Calculated properties

tetragonal hafnium titanium oxide HfTiO₄ (I4̄m2)
functional: r²SCAN, of the electrons alone, at long wavelengths
refr. index: 2.223
Δn: 0.122
experimental value: HfTiO4 (orthorhombic, Pbcn): refractive index 2.2 (film, at 550 nm, annealed, XPS Hf:Ti 0.38:0.62)

cubic RbKSiF₆ (F4̄3m)
functional: r²SCAN, of the electrons alone, at long wavelengths
refr. index: 1.367
Δn: 0.000

defect chalcopyrite HgAl₂Se₄ (I4̄)
functional: r²SCAN, of the electrons alone
refr. index: 2.523
Δn: 0.092

orthorhombic lithium gallium bromide LiGaBr₄ (Cmcm)
functional: r²SCAN, of the electrons alone
refr. index: 1.803
Δn: 0.033

InTiTaO6 (P21/c)
functional: r²SCAN, of the electrons alone, at long wavelengths
refr. index: 2.242
Δn: 0.099

IrSiAs3 (P21)
functional: r²SCAN, of the electrons alone, at long wavelengths
refr. index: 4.335
Δn: 0.186

rhombohedral SrTeO₃ (R3c)
functional: r²SCAN, of the electrons alone, at long wavelengths
refr. index: 1.919
Δn: 0.093

rhombohedral lanthanum protactinium oxide LaPaO₄ (R3̄m)
functional: r²SCAN, of the electrons alone, at long wavelengths
refr. index: 2.241
Δn: 0.003

rhombohedral lithium cobalt aluminum oxide Li₄CoAl₃O₈ (R3̄m)
functional: r²SCAN, of the electrons alone, at long wavelengths
refr. index: 1.865
Δn: 0.164

orthorhombic lead bismuth tantalum oxide PbBi₂Ta₂O₉ (Fmm2)
functional: r²SCAN, of the electrons alone, at long wavelengths
refr. index: 2.350
Δn: 0.047

rhombohedral NaClO₃ (R3m)
functional: r²SCAN, of the electrons alone, at long wavelengths
refr. index: 1.539
Δn: 0.119
experimental value: NaClO3 (P213): refractive index 1.515 (powder, at 589 nm, grain immersion in white light)

trigonal Sr₆MgH₁₂Br₂ (P3̄)
functional: r²SCAN, of the electrons alone, at long wavelengths
refr. index: 1.968
Δn: 0.023

hexagonal K₃Ba₃AsP₂ (P6̄2m)
functional: r²SCAN, of the electrons alone, at long wavelengths
refr. index: 2.661
Δn: 0.033

RbYMo2O8 (Pbcn)
functional: r²SCAN, of the electrons alone, at long wavelengths
refr. index: 1.797
Δn: 0.098

ZnInGaO4 (R3m)
functional: r²SCAN, of the electrons alone, at long wavelengths
refr. index: 2.020
Δn: 0.011

rhombohedral sodium lead telluride Na₂Pb₂Te₃ (R3̄m)
functional: r²SCAN, of the electrons alone, at long wavelengths
refr. index: 3.246
Δn: 0.646

monoclinic KSbS₂ (C2/c)
functional: r²SCAN, of the electrons alone
refr. index: 2.252

monoclinic SbBO₃ (P2₁/c)
functional: PBEsol, of the electrons alone, at long wavelengths
refr. index: 1.953
Δn: 0.336

rhombohedral rubidium indium oxide RbInO₂ (R3̄m)
functional: r²SCAN, of the electrons alone, at long wavelengths
refr. index: 1.936
Δn: 0.134

ilmenite-type MgGeO₃
functional: r²SCAN, of the electrons alone
refr. index: 1.838
Δn: 0.081
experimental value: MgGeO3 (phase not stated): refractive index 1.741 (at 589 nm, least principal value)

orthorhombic Nd₁₄Ti₁₅O₃₉S₁₂ (Pmm2)
functional: r²SCAN, of the electrons alone, at long wavelengths
refr. index: 2.431
Δn: 0.050

NaBaH3 (R-3c)
functional: r²SCAN, of the electrons alone, at long wavelengths
refr. index: 1.973
Δn: 0.026

Li3VO4 (Pmn21)
functional: r²SCAN, of the electrons alone, at long wavelengths
refr. index: 1.750
Δn: 0.049

trigonal thallium nickel sulfide TlNi₂S₃ (P3̄m1)
functional: r²SCAN, of the electrons alone, at long wavelengths
refr. index: 4.440
Δn: 0.301

trigonal scandium tungsten oxide Sc₂WO₆ (P3̄1m)
functional: r²SCAN, of the electrons alone, at long wavelengths
refr. index: 2.382
Δn: 0.078

MgGa2Te4 (I-4)
functional: r²SCAN, of the electrons alone, at long wavelengths
refr. index: 2.752
Δn: 0.085

orthorhombic silver bromide AgBr (Cmmm)
functional: r²SCAN, of the electrons alone
refr. index: 2.315
Δn: 0.152
experimental value: AgBr (bromargyrite (halite type), Fm-3m): refractive index 2.253 (at 589 nm)

orthorhombic YP₂O₆F (Cmcm)
functional: r²SCAN, of the electrons alone, at long wavelengths
refr. index: 1.614
Δn: 0.050

monoclinic ZnP₄O₁₁ (P2₁/c)
functional: r²SCAN, of the electrons alone, at long wavelengths
refr. index: 1.574
Δn: 0.032

monoclinic lithium zirconium sulfide Li₈Zr₅S₁₄ (C2/m)
functional: r²SCAN, of the electrons alone, at long wavelengths
refr. index: 2.683
Δn: 0.502

cubic ZrAuTl intermetallic (F4̄3m)
functional: r²SCAN, of the electrons alone
refr. index: 4.796
Δn: 0.000

orthorhombic potassium gallium oxide KGaO₂ (Ima2)
functional: r²SCAN, of the electrons alone
refr. index: 1.710
Δn: 0.018